formula; space group; system; experiment; method; remark; result
rhombohedral Sr₂BiSbO₆; R3̄; at 8 GPa; -; N12; -; hole mass (harmonic mean over directions) 1.129 m_e
tetragonal palladium(II) fluoride; -; started as Pnnm; -; LDA; -; "density of states within about 0.2 eV of the Fermi level 0.774 states/eV per atom; energy relative to the rutile structure 0.00 meV/atom"
orthorhombic NdNi₄Cu; Cmmm; +1.5% biaxial strain in the (001) plane, other dimensions held; -; PBEsol; -; "mean distance to the nearest neighbour 2.485 Å; longest distance from Nd to its first shell of neighbours 3.166 Å"
trigonal SnSiO₄; P312; -3% biaxial strain in the (0001) plane; -; r²SCAN; -; "lattice constant a 5.140 Å; lattice constant c 19.43 Å; density 3.150 g/cm³; mean distance to the nearest neighbour 1.754 Å; shortest distance from Si to its first shell of neighbours 1.602 Å; longest distance from Si to its first shell of neighbours 1.613 Å"
Mg3InSn4; Pmmm; -; -; r²SCAN; -; volume 24.2 Å³ per atom
tetragonal TaV₆; I4/mmm; -; -; HISS; doubtful: it relaxed to a cell whose proportions differ from the given one's by over 8%; density of states within about 0.2 eV of the Fermi level 0.740 states/eV per atom
trigonal SnGeS₃; P3̄1m; -; SnGeS3 (P21/c): volume 24.47 Å³/atom (diffraction); LDA; -; volume 21.5 Å³ per atom
Sr4N2FI; R-3m; -; -; PBEsol; -; mean electron mass 0.31 electron masses
rhombohedral Al₆Si₅; R3̄c; +1% uniaxial strain along [0001]; -; MN12-SX; -; mean electron mass 0.64 electron masses
trigonal NbW₃S₃Se₅; P3m1; -; -; r2SCAN+D3(BJ); -; "lattice constant a 3.291 Å; lattice constant c 25.36 Å; density 7.923 g/cm³; mean distance to the nearest neighbour 2.494 Å; shortest distance from Se to its first shell of neighbours 2.527 Å; longest distance from Se to its first shell of neighbours 2.538 Å"
tetragonal Ga₅AsSb₄; I4̄; +0.75% biaxial strain in the (110) plane; -; MACE-MPA-0 (machine-learned potential); -; "energy relative to the unstrained cell 0.838 meV/atom; mean in-plane stress, positive in tension 0.623 GPa"
trigonal NaCrS₂ (sodium chromium disulfide); P3̄m1; -; -; RPA@r2SCAN; doubtful: it includes the strain energy of another functional's geometry; energy of formation -1.27 eV per atom
TaWS2Se2; Pm; -; -; LDA; doubtful: it includes the strain energy of another functional's geometry; energy of formation -0.90 eV per atom
rhombohedral Re₃MoS₄Te₄; R3m; -; -; LDA; -; density of states within about 0.4 eV of the Fermi level 0.312 states/eV per atom
Zr8C4O; P-4m2; -; -; SevenNet-0 (machine-learned potential); -; volume 16.1 Å³ per atom
monoclinic Lu₃ScHfN₄; Cm; +3% shear strain between [010] and [100]; -; r²SCAN; -; calculated band gap 0.00 eV
LaAsO3; R3m; -; -; PBEsol0+SOC; -; calculated band gap 5.99 eV
rhombohedral Pt₃S₅Se; R3; -; -; B3LYP; -; calculated smallest direct gap 1.883 eV
monoclinic CdNb₂O₆ (cadmium metaniobate); C2/m; -3.6% biaxial strain in the (001) plane, other dimensions held; -; DSH; -; calculated band gap 5.76 eV
tetragonal Pb₂KCuS₂F₂; P4̄m2; -; -; PBEsol; -; energy of formation -0.97 eV per atom
orthorhombic Mg₂La₃Sn; Cmmm; -1.2% uniaxial strain along [010]; -; r²SCAN; -; "density of states within about 0.2 eV of the Fermi level 0.908 states/eV per atom; energy relative to the unstrained cell 0.658 meV/atom; uniaxial stress, positive in tension -0.505 GPa"
rhombohedral CsRb₄CuSb₂; R3̄m; +0.75% shear strain between [0001] and [1-100]; -; PET-OMat-S+D3(BJ) (machine-learned potential); -; "energy relative to the unstrained cell 0.017 meV/atom; shear stress 0.019 GPa"
rhombohedral In₂Al₅P₆As; R3m; -0.75% biaxial strain in the (11-20) plane; -; PBEsol; -; volume 21.9 Å³ per atom
Y2ScNi9; R-3m; -; -; SevenNet-0 (machine-learned potential); -; volume 14.1 Å³ per atom
monoclinic MnPtSi₂; P2₁; no spin; -; PBEsol; -; volume 12.9 Å³ per atom
hexagonal Zn₄InAlO₇; P6₃/mmc; -2.4% uniaxial strain along [1-100], other dimensions held; -; PBEsol; -; calculated band gap 1.26 eV
cubic Cu₇Ge; Fm3̄m; -; -; rSCAN; -; energy of formation 0.01 eV per atom
rhombohedral CGa₄F₆O; R3m; at 1 GPa; -; r2SCAN+D3(BJ); -; calculated smallest direct gap 3.533 eV
D1a WNi₄; -; +1.2% uniaxial strain along [110]; unstrained WNi4 (I4/m): volume 11.67 Å³/atom (diffraction); r²SCAN; -; volume 11.4 Å³ per atom
hexagonal CsGdO₂; P6₃/mmc; -; -; HSE06; doubtful: it includes the strain energy of another functional's geometry; energy of formation -2.65 eV per atom
AlB2-type vanadium diboride; P6/mmm; -0.8% biaxial strain in the (0001) plane; -; LAK; -; "density of states within about 0.2 eV of the Fermi level 0.391 states/eV per atom; mean Fermi velocity 5.052 10⁵ m/s; energy relative to the unstrained cell 2.605 meV/atom; mean in-plane stress, positive in tension -6.193 GPa"
rhombohedral NiCr₂TiO₆; R3; -; -; rigid-ion Morse (force field); -; "shear modulus (Hill average) 107.0 GPa; Young's modulus (Hill average) 274.9 GPa; elastic constant C11 368.0 GPa; elastic constant C12 150.1 GPa; elastic constant C13 134.3 GPa; elastic constant C33 340.2 GPa"